DFT results

At the MACE-MPA-0 (machine-learned potential) level, ZrIrCoAl [F-43m] (-1.2% biaxial strain in the (001) plane) shows a volume of 15.1 Å³/atom. According to DFT-PBEsol, Pd6SnPb [Fm-3m] has a volume of 16.1 Å³/atom. At the PET-OMat-S+D3(BJ) (machine-learned potential) level, zinc silicon nitride (ZnSiN2) [R-3m] (-0.5% uniaxial strain along [11-20]) shows a volume of 8.5 Å³/atom. At the DFT-r2SCAN level, Tl3H2F [I4/mmm] shows a volume of 22.2 Å³/atom. At the rev-vdW-DF2 level, Co2GaGe [Fm-3m] shows a volume of 12.0 Å³/atom. According to DFT-PBEsol, CaNiAlSi2 [I-4m2] has a volume of 16.1 Å³/atom. According to DFT-r2SCAN, KCaSb [P4/nmm] has a volume of 39.2 Å³/atom. According to DFT-PBEsol, K3H2Cl [P-3m1] has a volume of 25.1 Å³/atom. At the PET-MAD-S 1.6+D3(BJ) (machine-learned potential) level, Cs2MgBrClI2 [Immm] shows a volume of 37.8 Å³/atom. According to WC, Cs2K2ZnP2 [R-3m] has a volume of 37.2 Å³/atom. According to DFT-r2SCAN, ordered LiCl0.75Br0.25 [Pm-3m] (+1.2% biaxial strain in the (001) plane) has a volume of 18.0 Å³/atom. According to DFT-PBEsol, KNa2TlBrCl3 [Pm] (+1.5% biaxial strain in the (001) plane) has a volume of 27.8 Å³/atom. According to DFT-r2SCAN, Rh2Ni2MgIn3 [Fmmm] has a volume of 15.5 Å³/atom. At the DFT (LDA) level, WCu2Ni [I4/mmm] shows a volume of 11.8 Å³/atom. According to TM, Sb5AlN3P3 [P3m1] has a volume of 23.4 Å³/atom. According to PET-OMAD-S (machine-learned potential), In5N2PAs2 [R3m] (+1.6% biaxial strain in the (0001) plane) has a volume of 22.6 Å³/atom. According to MACE-MPA-0+D3(BJ) (machine-learned potential), tetragonal perovskite SnTiO3 has a volume of 14.1 Å³/atom. At the DFT-HSE06 level, ordered In0.25Ga0.75P0.5As0.5 [P3m1] shows a volume of 23.0 Å³/atom. At the DFT-PBEsol level, β-molybdenum digermanide [I4/mmm] (-2.4% uniaxial strain along [100]) shows a volume of 14.7 Å³/atom. In the lab, unstrained MoGe2 (Pnma) shows a volume of 15.65 Å³/atom (diffraction). At the optB88-vdW level, Hf2V3Ni [R-3m] shows a volume of 15.6 Å³/atom. At the vdW-DF3-opt2 level, Ge3S4Te2 [P3m1] shows a volume of 22.0 Å³/atom. At the MACE-MPA-0 (machine-learned potential) level, TaZnGaAl [I-4m2] shows a volume of 15.4 Å³/atom. According to DFT-PBEsol, Cs2Au2TiS4 [C222] has a volume of 26.1 Å³/atom. At the DFT-r2SCAN level, Sr2Y2NaAgSe6 [Amm2] shows a volume of 26.3 Å³/atom.